## LiFePO4 (I-4), spins alternating (101) planes
GGA-PBE results
calculated band gap: 0.29 eV

## KMgH3 (Pm-3m), +0.75% isotropic strain within the (001) plane
GGA-PBE results
calculated band gap: 2.40 eV

## Fe8Co7Ni (P4/mmm)
GGA-PBE results
calculated band gap: 0.00 eV

## Ge2SiN4 (P21/m), +2.4% isotropic strain within the (001) plane
GLLB-SC results
calculated band gap: 4.45 eV

## InGaPAs (Cm), -1.5% isotropic strain within the (001) plane
PBEsol+D3 results
calculated band gap: 0.47 eV

## Sr2SnTiO6 (I4/m)
GGA-PBEsol results
calculated band gap: 3.08 eV

## ZrCrN2 (P-6m2)
HSE results
calculated band gap: 0.00 eV

## GeS, isolated sheet
GGA-PBEsol results
remark: doubtful: it relaxed to a cell whose proportions differ from the given one's by over 8%
calculated band gap: 1.23 eV

## NbMoS4, sheet, +1% biaxial strain in its plane
GGA-PBE results
calculated band gap: 0.00 eV

## Pb5Sn5S6Te4 (Cm)
GGA-PBEsol results
calculated band gap: 0.00 eV

## PtSe, isolated sheet
rev-vdW-DF2 results
calculated band gap: 0.00 eV

## Be4Se3S (P-43m), -2% biaxial strain in the (111) plane
DFT-LDA results
calculated band gap: 2.42 eV

## Si3CGe2 (Cm), +2% isotropic strain within the (010) plane
GGA-PBEsol results
calculated band gap: 0.00 eV

## Co2AlO4 (Imma)
LAK results
remark: not the ground state
calculated band gap: 0.00 eV

## pyrite-type SnO2
PBE0@PBE results
calculated band gap: 2.61 eV
lab value: SnO2 (P42/mnm): band gap = 3.7 eV (n-type)

## In4Sb3As (P-43m)
HSE results
calculated band gap: 0.00 eV

## Mo2SeTe3 (P3m1), uniaxial [0001] strain of +1.6%
PBE0 results
remark: doubtful: the pseudopotential, basis or grid may have caused an error
calculated band gap: 1.78 eV

## chalcopyrite AgAlSe2 (I-42d), -1.5% biaxial strain in the (110) plane
WC results
calculated band gap: 1.00 eV
lab value: unstrained AgAlSe2 (I-42d): band gap = 2.7 eV (powder, diffuse reflectance)

## Sc2GaAlO6 (R3), +0.75% [0001]/[1-100] shear strain
GGA-PBE results
calculated band gap: 4.42 eV

## Sc6InAlN8 (Pmmm), -0.75% uniaxial strain along [100]
GGA-PBE results
calculated band gap: 0.53 eV

## L12 NiPt3 (Pm-3m)
optB88-vdW results
calculated band gap: 0.00 eV

## WS2 (P63/mmc), -3% biaxial strain in the (0001) plane
GFN1-xTB (tight binding) results
calculated band gap: 1.83 eV
lab value: WS2 (layered van der Waals crystal, P63/mmc): band gap = 1.4 eV (300 K, ionic liquid-gated ambipolar transistor transfer curves)

## BN (Fmm2), +1.2% isotropic strain within the (010) plane
GGA-PBEsol results
calculated band gap: 3.24 eV
lab value: unstrained BN (hexagonal, P63/mmc): band gap = 6.4 eV (approximate)

## SnPtS4 (P3m1), under biaxial strain of +1.6% in the (0001) plane, other dimensions fixed
GW (G0W0@LDA) results
calculated band gap: 1.21 eV